Simulation summary

formula  symmetry  method  remark  result  experiment
ZnCr$_{2}$O$_{4}$  Fd-3m, No. 227  DFT (PBEsol)  without LO-TO splitting  top optical phonon 668 cm⁻¹  highest zone-centre phonon 684 cm⁻¹ (cubic normal spinel, powder, 300 K, Raman)
Ba3NiTa2O9  P-3m1  r2SCANh  -  energy of formation -3.11 eV per atom  -
Mn$_{3}$Si  Fm-3m, No. 225  HSE06+D3  -  spin moment of Mn 4.09 μB  ordered moment 0.19 μB (DO3, for Mn, A,C site)
wadeite-type K$_{2}$Si$_{4}$O$_{9}$  -  r2SCANh  -  calculated least direct gap 6.84 eV  -
CoTiO$_{3}$  R-3, No. 148  revPBE+D3  D3 may have made this false  lattice constant a 5.071 Å; lattice constant c 13.928 Å  a = 5.052, c = 13.939 Å (diffraction)
AgTe  Pnma, No. 62  revPBE+D3  -  lattice constant a 19.971 Å; lattice constant b 8.782 Å; lattice constant c 4.334 Å  a = 20.1, b = 8.882, c = 4.614 Å (diffraction, on the paper's own axes)
half-Heusler LiZnP  -  vdW-DF-cx  -  lattice constant a 5.704 Å  a = 5.765 Å
jamesonite (Pb$_{4}$FeSb$_{6}$S$_{14}$)  -  revPBE  it relaxed far from the starting structure  spin moment of Fe 3.28 μB  -
tetragonal KHF$_{2}$  -  LAK  -  lattice constant a 5.552 Å; lattice constant c 6.633 Å  a = 5.668, c = 6.801 Å (X-ray diffraction)
ZrAu2  I4/mmm  revTPSS  -  net moment 0.00 μB per atom  -
Sc$_{5}$Ge$_{3}$  P6$_{3}$/mcm, No. 193  DFT (PBE)  -  energy of formation -0.85 eV per atom  -
EuMg$_{2}$Sb$_{2}$  P-3m1, No. 164  r2SCAN+D4  -  volume 29.2 Å³ per atom  volume 29.49 Å³/atom (diffraction)